First-principles data

compound  space group  case  theory  remark  result  experiment
Zr2AgGa  P4/mmm  -  DFT-PBEsol  without LO-TO splitting  highest zone-center phonon frequency 217 cm⁻¹  -
ZrWAlC (zirconium tungsten aluminum carbide)  P3̄m1, trigonal  -  DFT-PBEsol  -  elastic constant C33 279.2 GPa; elastic constant C44 137.6 GPa; Poisson's ratio (Hill average) 0.232; longitudinal speed of sound in a polycrystal 6.020 km/s; transverse speed of sound in a polycrystal 3.558 km/s; elastic Debye temperature 477.3 K  -
rhombohedral aluminum carbide  -  (101̄0) in-plane biaxial strain of +2%  optB88-vdW  -  theoretical band gap 1.18 eV  unstrained Al4C3 (R-3m): band gap 2.3 eV (single crystal, optical absorption)
HfZr2TaN4  P3m1  -  N12  -  theoretical band gap 0.00 eV  -
Au₂MgSe₄Si  I4̄2m, tetragonal  -  HISS+SOC  -  volume 24.4 Å³ per atom  -
Ta2Ti2CN  Imm2  -  r2SCAN+SOC  -  density of states within about 0.2 eV of the Fermi level 0.464 states/eV per atom  -
SrNbP2O8  C2/m  -  HISS  doubtful: a missing or small moment may come from starting with too little spin, or none  theoretical band gap 0.00 eV  -
Ca₂SrSn₂O₇ (calcium strontium tin oxide)  I4/mmm, tetragonal  -  DFT-PBEsol  -  volume 13.5 Å³ per atom  -
intermetallic SrMgAg₅  I4̄m2, tetragonal  -  DFT-PBEsol  -  shear modulus (Hill average) 25.39 GPa; Young's modulus (Hill average) 68.12 GPa; elastic constant C11 103.9 GPa; elastic constant C12 67.69 GPa; elastic constant C13 42.91 GPa; elastic constant C33 129.6 GPa  -
SrCa₂PbSe₄ (strontium calcium lead selenide)  P2/m, monoclinic  -  PET-MAD-S 1.6 (machine-learned potential)  -  volume 28.2 Å³ per atom  -
KCu₄P₃ (potassium copper phosphide)  R3̄m, rhombohedral  -  SCAN+rVV10  -  density of states within about 0.2 eV of the Fermi level 0.430 states/eV per atom  -
ordered Mg₀.₂₅Zn₀.₇₅Se₀.₅Te₀.₅  P3m1, trigonal  under 8 GPa pressure  PET-OMat-S+D3(BJ) (machine-learned potential)  -  volume 23.4 Å³ per atom  -
intermetallic Rh₂In₂Sn  P3̄m1, trigonal  (0001) in-plane biaxial strain of -1.5%  BLYP  -  volume 21.2 Å³ per atom  -
manganese carbodiimide  R3̄m, rhombohedral  -  DFT-r2SCAN  -  net magnetic moment 0.00 μB per atom  -
AlO₂SY  P4mm, tetragonal  -  DFT-HSE06  -  theoretical smallest direct gap 4.669 eV  -
ordered Hf₀.₅Zr₀.₅GeO₄  I4̄m2, tetragonal  (100) in-plane biaxial strain of +1.5%  DFT-HSE06  -  theoretical smallest direct gap 6.063 eV  -
ordered AlP₀.₄As₀.₂Sb₀.₄  R3m, rhombohedral  (0001) in-plane biaxial strain of -1%  DFT-r2SCAN  without LO-TO splitting  highest zone-center phonon frequency 450 cm⁻¹  -
intermetallic V₆Mo  R3̄, rhombohedral  (0001) in-plane biaxial strain of +1.5%  DFT (LDA)  -  theoretical band gap 0.00 eV  -
O₆PbSSr  P312, trigonal  -  DFT-HSE06  without LO-TO splitting  highest zone-center phonon frequency 749 cm⁻¹  -
AuPdSb (gold palladium antimonide)  P2₁3, cubic  -  sX-LDA  doubtful  density of states within about 0.4 eV of the Fermi level 0.377 states/eV per atom  -
F₂TeTh  Pmmn, orthorhombic  uniaxial strain ε = -1.6% along [001]  DFT-HSE06  -  volume 19.2 Å³ per atom  -
As₂BeMgP₂Sn₂  P1, triclinic  -  HISS+SOC  -  volume 23.1 Å³ per atom  -
Hf₂S₂Se₄V  P3m1, trigonal  -  MS1  doubtful: it includes the strain energy of another functional's geometry  formation energy -1.18 eV per atom  -
aluminum nitride  R3m, rhombohedral  uniaxial strain ε = +0.8% along [0001]  PET-OMat-S (machine-learned potential)  -  mean lattice thermal conductivity at 300 K 189.3 W/(m K); lattice thermal conductivity across the c axis at 300 K 212.2 W/(m K); mean lattice thermal conductivity at 300 K with a single isotope of each element 189.5 W/(m K)  unstrained AlN (P63mc): thermal conductivity 250 W/(m K) (ceramic); unstrained AlN (phase not stated): thermal conductivity 185 W/(m K) (ceramic, sintered with 5% YF3, yttrium aluminate second phase)